DFT results

1. Bi2FeO6Sc (R3, No. 146): PET-OMat-S (machine-learned potential) c44 44.53 GPa, ν_VRH 0.297, longitudinal wave velocity of the polycrystalline aggregate 4.703 km/s, isotropic aggregate V_S 2.525 km/s, Debye temperature from elastic wave velocities 352.8 K
2. AgLiO6Ta2 (Cmmm, No. 65): CHGNet 0.3.0 (machine-learned potential) V/N 12 Å^3/atom
3. InGaSb2 (Cm), Cm order with 56% unlike pairs: PET-OMat-S (machine-learned potential) E_f -0.1 eV per atom
4. 3R-MoSSe (R3m, No. 160), at a pressure of 4 GPa: PET-OMAD-S+D3(BJ) (machine-learned potential) V/N 16 Å^3/atom
5. Al2Ga3InN3P3 (P31m, No. 157): PET-MAD-S 1.6 (machine-learned potential) Voigt–Reuss–Hill shear modulus 63.13 GPa, Hill-averaged Young's modulus 160.3 GPa, c11 202.5 GPa, c12 69.84 GPa, c13 63.89 GPa, c33 244.9 GPa
6. Mo2O3S3 (C2/m, No. 12), at a pressure of 2.5 GPa: DFT-PBEsol density of states within about 0.2 eV of the Fermi energy 0.331 states/eV per atom
7. bcc Fe (Im-3m): DFT-PBEsol V/N 11 Å^3/atom; vs lab value: volume 11.64 Å³/atom (10 K, diffraction)
8. O2SSc2 (P63/mmc, No. 194), uniaxial [1-100] strain of +1.5%: DFT-PBE average electron effective mass 0.81 m_0
9. Hf2O8SiZr (Amm2, No. 38): SevenNet-l3i5 (machine-learned potential) V/N 11 Å^3/atom
10. BaCOSi (P3m1, No. 156): DFT (LDA) mass density 4.567 g cm⁻³, average nearest-neighbor distance 2.016 Å, cell parameter a 3.596 Å, c-axis length 6.281 Å, average Ba-site bond length (4 nearest neighbors) 2.536 Å
11. BiS2Se2V (P3m1, No. 156): DFT (LDA) (remark: doubtful: it includes the strain energy of another functional's geometry) E_f -0.3 eV per atom
12. Ag2AlCu (P3m1, No. 156), uniaxial [11-20] strain of -1.6%: DFT-PBEsol cell parameter a 2.834 Å, c-axis length 8.696 Å, mass density 8.509 g cm⁻³, average nearest-neighbor distance 2.619 Å, d_min(Cu–first shell) 2.519 Å, d_max from Cu to its first coordination shell 2.834 Å
13. In4Ga2As3Sb3 (Amm2), at 4.5 GPa: DFT-PBEsol density of states within about 0.4 eV of the Fermi energy 0.312 states/eV per atom
14. N3NbTi2 (P-3m1, No. 164), uniaxial [0001] strain of -0.75%: DFT-PBE average transverse strain 0.238 %
15. MoPI (P-6m2), at 1.5 GPa: DFT-PBE density of states within about 0.2 eV of the Fermi energy 0.717 states/eV per atom
16. antifluorite Li2Se (Fm-3m, No. 225): PBE+D3(BJ) (remark: without LO-TO splitting) highest Γ-point phonon frequency 387 1/cm
17. Mn2Ti Laves phase, +2.4% (0001) biaxial strain, out-of-plane dimension fixed: DFT-PBE average nearest-neighbor distance 2.511 Å, d_min(Mn–first shell) 2.345 Å, d_max from Mn to its first coordination shell 2.505 Å
18. monoclinic HfO2 (P21/c, No. 14), uniaxial [001] strain of -2%: DFT-PBEsol average electron effective mass 1.26 m_0
19. Br6K2Se (Fm-3m, No. 225): DFT-PBEsol computed energy band gap 1.5 eV
20. CaO (Fm-3m), on the lattice of SrO: DFT-HSE06 computed direct band gap 4.537 eV; vs lab value: unstrained CaO (NaCl type, Fm-3m): smallest direct gap 6.88 eV (single crystal, 2 K, direct gap at X point)
21. ordered Sn0.0625Ge0.0625Si0.875 (P-42m, No. 111): PBE0@PBE computed energy band gap 1.5 eV
22. tetragonal STl (I4/mcm, No. 140): DFT (LDA) mass density 8.110 g cm⁻³, average nearest-neighbor distance 2.728 Å, cell parameter a 7.582 Å, c-axis length 6.736 Å, average S-site bond length (2 nearest neighbors) 2.551 Å; vs lab value: density 7.61 g/cm³ (tetragonal), a = 7.77, c = 6.79 Å (TlSe type, polycrystal, X-ray diffraction)
23. Se4SnZr (P2/m, No. 10): PBE+D3(BJ) mass density 5.781 g cm⁻³, average nearest-neighbor distance 2.698 Å, cell parameter a 5.972 Å, cell length b 3.773 Å, c-axis length 6.708 Å, β (conventional cell) 92.19 deg
24. SbTe4 (P4/mcc), on the lattice of NbTe4: DFT-HSE06 computed energy band gap 0.0 eV
25. K2TeCl6 (Fm-3m), on the lattice of Tl2TeCl6: HSE06@PBE computed energy band gap 3.0 eV
26. VW2CN2 (Cm), -1.5% biaxial strain in the (010) plane: PET-MAD-S 1.6 (machine-learned potential) V/N 10 Å^3/atom
27. cuprite (Cu2O): DFT-r2SCAN Voigt–Reuss–Hill shear modulus 6.01 GPa, Hill-averaged Young's modulus 17.76 GPa, c11 137.7 GPa, c12 119.7 GPa, c44 4.57 GPa; vs lab value: shear modulus 10.35 GPa (Cu2O type, Hill average from single-crystal elastic constants, ultrasonic pulse), Young's modulus 30.12 GPa (cuprite, 293 K), C11 121 GPa, C12 105 GPa, C44 10.9 GPa (4 K, ultrasonic pulse echo)
28. 6H-SZn, under biaxial strain of -4.5% in the (0001) plane: PBE+D3(BJ)+U reciprocal of the direction-averaged inverse hole effective mass 0.467 m_0; vs lab value: unstrained SZn (phase not stated): hole mass 0.59 m_e
29. GaInAsSb (P3m1): MACE-MPA-0 (machine-learned potential) V/N 30 Å^3/atom
30. Cd3HgTe4 (P3m1), +1% biaxial strain in the (0001) plane, other dimensions held: DFT-PBEsol strain energy 1.704 meV/atom, average in-plane stress (σ_xx + σ_yy)/2 (tensile > 0) 0.911 GPa
31. cubic diamond (C): GW (G0W0 from PBE) computed energy band gap 5.5 eV; vs lab value: band gap 5.6 eV (diamond)
32. CrSnO4 (Cmmm): DFT-PBEsol net spin moment 0.3 Bohr magnetons per atom